First-principles data

## Ra₄CuO₅ in I4/m
r2SCAN+rVV10 results
V/N: 20 Å³ per atom

## VO in C2/m
r2SCAN meta-GGA results
V/N: 10 Å³ per atom
expt.: VO (Fm-3m): volume = 8.57 Å³/atom (diffraction)

## WNiIr₂ in Cmcm
r2SCAN meta-GGA results
V/N: 14 Å³ per atom

## Ba₂CuPdO₄ in Pmmm
r2SCAN meta-GGA results
V/N: 15 Å³ per atom

## LiCrMoCl₇ in C2
r2SCAN meta-GGA results
V/N: 23 Å³ per atom

## NaNi₂P₂ in I4/mmm
r2SCAN+rVV10 results
V/N: 13 Å³ per atom

## U₂Ta₆N₉ in C2/m
r2SCAN meta-GGA results
V/N: 12 Å³ per atom

## MgPdAl in Pnma
r2SCAN meta-GGA results
V/N: 17 Å³ per atom